Simulation summary

| Compound | Symmetry | Theory | Remark | Volume [Å^3/atom] | expt. |
|---|---|---|---|---|---|
| YAgSe2 | P-3m1 | DFT-HSE06 | - | 24.2 | - |
| tetragonal Nb4N5 | I4/m, tetragonal | DFT-r2SCAN | - | 11.3 | volume = 11.28 Å³/atom (diffraction) |
| orthorhombic Pb4CdS5 | Immm, orthorhombic | DFT-HSE06 | - | 25.3 | - |
| monoclinic VIr2Se6 | C2/m, monoclinic | DFT-PBEsol | - | 19.1 | - |
| BaMgF4 | Cmc21 | DFT-r2SCAN | - | 14.5 | volume = 14.53 Å³/atom (250 K, diffraction) |
| Ag2GeTe3 | Cmc21 | PET-OMat-S (machine-learned potential) | - | 32.3 | - |
| rhombohedral HfZr7C4N | R3m, rhombohedral | HISS | - | 15.5 | - |
| tetragonal Au5Zn4Ge | P4/mmm, tetragonal | DFT-r2SCAN | - | 16.2 | - |
| Co6PdNi | P3m1 | EAM (force field) | - | 11.7 | - |
| trigonal Pt3Pd2Zn4 | P-3m1, trigonal | DFT-r2SCAN | - | 14.2 | - |
| orthorhombic VIr5 | Amm2, orthorhombic | DFT-PBEsol | - | 13.8 | - |
| YbRu2Si2 | I4/mmm | PET-OMat-S (machine-learned potential) | - | 16.4 | - |
| monoclinic Mn2SbVO6 | P2_1/c, monoclinic | DFT-r2SCAN | not the ground state | 10.8 | - |
| tetragonal ordered LaBiO2I1.5Br0.5 | I4mm, tetragonal | rev-vdW-DF2 | - | 24.8 | - |
| monoclinic Y2Lu2As2SbBi | P2/m, monoclinic | DFT-r2SCAN | - | 26.7 | - |
| monoclinic NaCuP6O16 | C2/m, monoclinic | DFT-r2SCAN | - | 11.6 | - |
| Zr8PdPt7Sn2Ge2Si4 | Cm | DFT-HSE06 | - | 19.6 | - |
| rhombohedral Ru3IrS8 | R-3, rhombohedral | DFT-r2SCAN | - | 15.0 | - |
| GaAl5 | P-3m1 | PET-OMat-S (machine-learned potential) | - | 16.8 | - |
| tetragonal Sc2Se | I4/mmm, tetragonal | PET-OMat-S (machine-learned potential) | - | 19.6 | - |
| Ta3NbSn8 | P422 | DFT-r2SCAN | - | 22.3 | - |
| Rb2MgCdF6 | Fm-3m | r2SCAN+D3(BJ)-ATM | - | 14.9 | - |
| tetragonal VPtGa | I4mm, tetragonal | PET-OMat-S (machine-learned potential) | - | 14.5 | - |
| tetragonal Zr5Ag | P4/mmm, tetragonal | DFT-PBEsol | - | 21.3 | - |